{"compound": "ordered AlAs0.5Sb0.5", "space_group": "Pmn21", "system": "-1.5% uniaxial strain along [010]", "method": "DFT (PBEsol)", "remark": "without LO-TO splitting", "highest zone-center phonon frequency [cm⁻¹]": 363}
{"compound": "InN", "space_group": "F-43m", "system": "-1.5% uniaxial strain along [110]", "measured": "InN (F-43m): highest zone-centre phonon = 457 cm⁻¹ (film, Raman scattering)", "method": "DFT (PBE)", "remark": "without LO-TO splitting", "highest zone-center phonon frequency [cm⁻¹]": 445}
{"compound": "YScAlN3", "space_group": "Imm2", "method": "PET-OMat-S (machine-learned potential)", "remark": "without LO-TO splitting", "highest zone-center phonon frequency [cm⁻¹]": 595}
{"compound": "CaMnF4", "space_group": "I4/mcm", "system": "-2.4% biaxial strain in the (001) plane", "method": "DFT (PBE)", "remark": "without LO-TO splitting", "highest zone-center phonon frequency [cm⁻¹]": 428}
{"compound": "PbSrHf2O6", "space_group": "P4mm", "method": "r2SCAN meta-GGA", "remark": "without LO-TO splitting", "highest zone-center phonon frequency [cm⁻¹]": 769}
{"compound": "TiCu", "space_group": "P63/mmc", "method": "DFT (PBEsol)", "remark": "without LO-TO splitting", "highest zone-center phonon frequency [cm⁻¹]": 333}
{"compound": "CuCrS2", "space_group": "R3m", "system": "+3% biaxial strain in the (0001) plane, other dimensions held", "method": "PET-OMat-S (machine-learned potential)", "remark": "without LO-TO splitting", "highest zone-center phonon frequency [cm⁻¹]": 367}
{"compound": "In6AlAs7", "space_group": "R3m", "method": "PET-MAD-S 1.6+D3(BJ) (machine-learned potential)", "remark": "without LO-TO splitting", "highest zone-center phonon frequency [cm⁻¹]": 368}
{"compound": "ZnMg2N2", "space_group": "P-3m1", "method": "DFT (PBE)", "remark": "without LO-TO splitting", "highest zone-center phonon frequency [cm⁻¹]": 519}
{"compound": "Hg5Se2Te3", "space_group": "R3m", "system": "+2% biaxial strain in the (001) plane", "method": "SevenNet-l3i5 (machine-learned potential)", "remark": "without LO-TO splitting", "highest zone-center phonon frequency [cm⁻¹]": 147}
{"compound": "ordered Zn0.5Hg0.5S", "space_group": "P-4m2", "method": "Stillinger-Weber (force field)", "remark": "without LO-TO splitting", "highest zone-center phonon frequency [cm⁻¹]": 442}
{"compound": "SnBiSbTe4", "system": "sheet, +3% biaxial strain in its plane", "method": "PET-OMAD-S (machine-learned potential)", "remark": "without LO-TO splitting", "highest zone-center phonon frequency [cm⁻¹]": 148}
{"compound": "B2 RuAl", "space_group": "Pm-3m", "system": "+1% uniaxial strain along [111]", "method": "DFT (PBE)", "remark": "without LO-TO splitting", "highest zone-center phonon frequency [cm⁻¹]": 312}
{"compound": "spinel CdCr2S4", "measured": "highest zone-centre phonon = 396 cm⁻¹ (cubic spinel, single crystal, Raman scattering)", "method": "PET-OMat-S (machine-learned potential)", "remark": "without LO-TO splitting", "highest zone-center phonon frequency [cm⁻¹]": 371}
{"compound": "NbP", "space_group": "P-6m2", "measured": "NbP (I41md): highest zone-centre phonon = 391 cm⁻¹ (single crystal, Raman at room temperature)", "method": "DFT (PBE)", "remark": "without LO-TO splitting", "highest zone-center phonon frequency [cm⁻¹]": 361}
{"compound": "Rh", "space_group": "P63/mmc", "method": "DFT (PBE)", "remark": "without LO-TO splitting", "highest zone-center phonon frequency [cm⁻¹]": 237}
{"compound": "TiBiSc2O6", "space_group": "R3", "method": "PET-OMat-S (machine-learned potential)", "remark": "without LO-TO splitting", "highest zone-center phonon frequency [cm⁻¹]": 602}
{"compound": "AlCl3", "system": "2D form, -1% biaxial strain in its plane", "method": "PET-MAD-S 1.6+D3(BJ) (machine-learned potential)", "remark": "without LO-TO splitting", "highest zone-center phonon frequency [cm⁻¹]": 497}
{"compound": "ordered Ge0.75Si0.25", "space_group": "P63mc", "system": "+3% shear strain between [0001] and [1-100]", "method": "DFT (PBEsol)", "remark": "without LO-TO splitting", "highest zone-center phonon frequency [cm⁻¹]": 396}
{"compound": "CoZrP2", "space_group": "P4/nmm", "system": "+3% uniaxial strain along [001], other dimensions held", "method": "DFT (PBE)", "remark": "without LO-TO splitting", "highest zone-center phonon frequency [cm⁻¹]": 369}
{"compound": "SnSi2GeO8", "space_group": "C2", "system": "+3.6% uniaxial strain along [010]", "method": "r2SCAN meta-GGA", "remark": "without LO-TO splitting", "highest zone-center phonon frequency [cm⁻¹]": 1102}
{"compound": "YGaAlN3", "space_group": "P3m1", "method": "PET-OMAD-S+D3(BJ) (machine-learned potential)", "remark": "without LO-TO splitting", "highest zone-center phonon frequency [cm⁻¹]": 798}
{"compound": "CuAl3", "space_group": "C2/m", "system": "+2.4% uniaxial strain along [100]", "method": "MACE-MPA-0 (machine-learned potential)", "remark": "without LO-TO splitting", "highest zone-center phonon frequency [cm⁻¹]": 306}
{"compound": "PtAl2", "space_group": "I4/mmm", "system": "-3% biaxial strain in the (001) plane, other dimensions held", "method": "DFT (PBE)", "remark": "without LO-TO splitting", "highest zone-center phonon frequency [cm⁻¹]": 441}